Computed values

| crystal | symmetry | functional | volume [Å³ per atom] | experimental value |
|---|---|---|---|---|
| orthorhombic V2LiO5 | Pmn21, orthorhombic | r2SCAN+U | 11.8 | V2LiO5 (Cmcm): volume = 12.53 Å³/atom (diffraction) |
| monoclinic W3Y2Si4 | P21/c, monoclinic | DFT (PBE) | 16.8 | - |
| rhombohedral PbCdLi2 | R3m, rhombohedral | DFT (r2SCAN) | 20.4 | PbCdLi2 (F-43m): volume = 19.97 Å³/atom (diffraction) |
| monoclinic VCo4CdO8 | Cm, monoclinic | r2SCAN+U | 10.3 | - |
| orthorhombic WHfF3 | Pmmm, orthorhombic | DFT (r2SCAN) | 19.1 | - |
| monoclinic Cu3Te2O6Br2 | C2/m, monoclinic | r2SCAN+rVV10 | 17.3 | volume = 17.61 Å³/atom (diffraction) |
| tetragonal GaCr5Si2 | I4/mcm, tetragonal | DFT (r2SCAN) | 13.0 | - |
| NiBi2 | C2/m | r2SCAN+rVV10 | 24.0 | - |
| cubic BiSrK | F-43m, cubic | DFT (PBE) | 45.7 | - |
| Li2RhSi3 | P63/mmc | DFT (PBE) | 14.3 | - |
| U2VN4 | I4/mmm | DFT (r2SCAN) | 12.3 | - |
| CuHg2GaO4 | P2/m | DFT (r2SCAN) | 14.8 | - |